First-principles data

Formula & Symmetry & Functional & Shear modulus [GPa] & Young's modulus [GPa] & measured \\
\hline
Ti$_3$O$_4$ & I4/mmm, tetragonal & r²SCAN & 121 & 310 & - \\
D8m Mo$_5$Si$_3$ & - & r²SCAN & 132 & 337 & shear modulus = 126 GPa (single crystal, average of single-crystal elastic constants), Young's modulus = 323 GPa \\
WSnAg$_6$S$_8$ & F$\bar{4}$3m, cubic & r²SCAN & 7 & 20 & - \\
PtFeO$_4$ & Cmmm, orthorhombic & r2SCAN+U & 84 & 221 & - \\
NaSc3(H2PO3)6(HPO3)2 & P-1 & r2SCAN+rVV10 & 21 & 52 & - \\
WTa & Cmmm, orthorhombic & r²SCAN & 77 & 209 & - \\
Ga$_3$Os & P4$_2$/mnm, tetragonal & r²SCAN & 78 & 197 & - \\
AuPt & P4/mmm, tetragonal & r²SCAN & 35 & 99 & - \\
ordered Ba$_{0.5}$Sr$_{0.5}$O & R$\bar{3}$m, rhombohedral & r2SCAN+rVV10 & 47 & 120 & - \\
Ru5CuAl6 & Immm & r²SCAN & 115 & 290 & - \\
LaLiTe$_2$ & R$\bar{3}$m, rhombohedral & r²SCAN & 15 & 39 & - \\
Hf$_3$GeO$_8$ & P$\bar{4}$3m, cubic & r2SCAN+rVV10 & 102 & 270 & - \\
Cu$_2$Pt$_5$Ge & Cmmm, orthorhombic & r²SCAN & 64 & 177 & - \\
Pt$_2$NiNdSi & P4mm, tetragonal & r²SCAN & 73 & 192 & - \\
Cd5In2Te8 & I-4m2 & r²SCAN & 14 & 37 & - \\
Hf3AlC2 MAX phase & P63/mmc & r2SCAN+rVV10 & 134 & 316 & - \\